Computed values

With r²SCAN, we obtain for B2 RuAl a volume of 13 Å³ per atom. As measured, it has a volume of 13.39 Å³/atom (diffraction).
With GGA-PBEsol, we obtain for Au3Sn [Fm-3m] a volume of 19 Å³ per atom.
With MACE-MPA-0+D3(BJ) (machine-learned potential), we obtain for Lu2TaNbO8 [P2] (-1.5% uniaxial strain along [100]) a volume of 12 Å³ per atom.
Calculations on AgTaO3 [C2/c] with PET-OMAD-S (machine-learned potential) yield a volume of 16 Å³ per atom. Experimentally, AgTaO3 (R3c) has a volume of 12.10 Å³/atom (diffraction).
Calculations on Pb3SnTe4 [P4/mmm] with GFN1-xTB (tight binding) yield a volume of 29 Å³ per atom.
Calculations on YMg3 [Fm-3m] (at 3 GPa) with GGA-PBEsol yield a volume of 22 Å³ per atom.
Calculations on YScO3 [P2/m] with GGA-PBE yield a volume of 13 Å³ per atom.
Calculations on ZnB4Sn [Pmmm] (at 8 GPa) with rev-vdW-DF2 yield a volume of 10 Å³ per atom.
Calculations on PtNi3GeSi3 [Pm] with SevenNet-l3i5 (machine-learned potential) yield a volume of 13 Å³ per atom.
Calculations on Zn4Se2TeS [Amm2] with Stillinger-Weber (force field) yield a volume of 24 Å³ per atom.
Calculations on L12 Fe3Ga (no spin) with GGA-PBE yield a volume of 11 Å³ per atom. Measurements on Fe3Ga (Pm-3m) find a volume of 12.45 Å³/atom (diffraction).
Calculations on MoGa [P4/mmm] (at 3 GPa) with GGA-PBE yield a volume of 15 Å³ per atom.
Calculations on NaCaLaBr6 [P312] with GGA-PBEsol yield a volume of 33 Å³ per atom.
With r²SCAN, we obtain for CuCd2GaSe4 [I-42m] a volume of 25 Å³ per atom.
With GGA-PBE, we obtain for TiO2 [Pnma] a volume of 17 Å³ per atom. Experimentally, TiO2 (P42/mnm) has a volume of 10.39 Å³/atom (300 K, diffraction).
Calculations on CdZnTe2 [R3m] with bond-order (force field) yield a volume of 31 Å³ per atom.
Calculations on ZrTiTa2Si2 [Amm2] (at 6 GPa) with r²SCAN yield a volume of 16 Å³ per atom.
With GFN1-xTB (tight binding), we obtain for Ga2InBN4 [Pm] a volume of 12 Å³ per atom.
With PET-OMat-S (machine-learned potential), we obtain for InSn5 [F222] (-2% biaxial strain in the (001) plane) a volume of 28 Å³ per atom.
With PET-MAD-S 1.6 (machine-learned potential), we obtain for Ru2Ni [P4/nmm] (-2% biaxial strain in the (100) plane) a volume of 12 Å³ per atom.
Calculations on Sn4SSe3 [Pm] with r²SCAN+rVV10 yield a volume of 27 Å³ per atom.
With Stillinger-Weber (force field), we obtain for CdHg3S4 [P3m1] a volume of 25 Å³ per atom.
With vdW-DF-cx, we obtain for InGaO2 [Cmmm] a volume of 18 Å³ per atom.
With GGA-PBE, we obtain for Ni2SeS [P-6m2] a volume of 14 Å³ per atom.
With rigid-ion Morse (force field), we obtain for SnGe2SiO8 [Cmm2] a volume of 10 Å³ per atom.
Calculations on AgCu3Ni2Sn2 [Amm2] with GGA-PBE yield a volume of 15 Å³ per atom.
Calculations on spinel Sc2CdS4 with GGA-PBE yield a volume of 23 Å³ per atom.
With r²SCAN, we obtain for rock-salt GeSe (at 1 GPa) a volume of 22 Å³ per atom. Experiment gives GeSe (Pnma) at ambient pressure a volume of 22.57 Å³/atom (diffraction).
With GGA-PBEsol, we obtain for V2O4Se [C2/m] (at 6 GPa) a volume of 17 Å³ per atom.
With PET-OMat-S (machine-learned potential), we obtain for PbSi5N8 [R-3m] (+4.5% biaxial strain in the (0001) plane) a volume of 10 Å³ per atom.
With GGA-PBE, we obtain for NbO [Pm-3m] a volume of 13 Å³ per atom. Measurements on it find a volume of 12.44 Å³/atom (diffraction).
Calculations on CsCl-type CoFe with GGA-PBEsol yield a volume of 11 Å³ per atom. Experiment gives it a volume of 11.66 Å³/atom (diffraction).